Simulation summary

According to WC, Sr2Ca2AsS2Cl (Imm2) (remark: doubtful) has an electron effective mass m* of 0.39 m₀.
According to r²SCAN, barium aluminum oxide (Ama2) (+1% biaxial strain in the (001) plane) has a theoretical band-gap energy of 4.52 eV. When BaAl2O4 (P63) is measured, the optical gap is 6.5 eV (roughly, at 10 K, by ultraviolet excitation spectroscopy, on a powder).
At the PBEsol level, Ta5V (Cmmm) (+0.75% biaxial strain in the (010) plane) (remark: without LO-TO splitting) shows a highest Γ-point phonon frequency of 215 cm-1.
At the HSE06+BSE level, Zn4TaPN6 (Cm) shows a n at 589 nm including e–h interaction of 2.512.
According to PBEsol, rubidium iodate (Pmn2_1) (remark: doubtful) has an average nearest-neighbor distance of 2.077 Å.
According to HSE06, TiWAl (P6_3/mmc) has an enthalpy of formation of -0.23 eV/atom.
According to r2SCAN+rVV10+SOC, Zr2MoRh (Fm-3m) has a mean atomic volume of 17.7 A^3/atom.
According to MACE-MPA-0 (machine-learned potential), ZrTiTa2Mo6 (Amm2) has an enthalpy of formation of -0.04 eV/atom.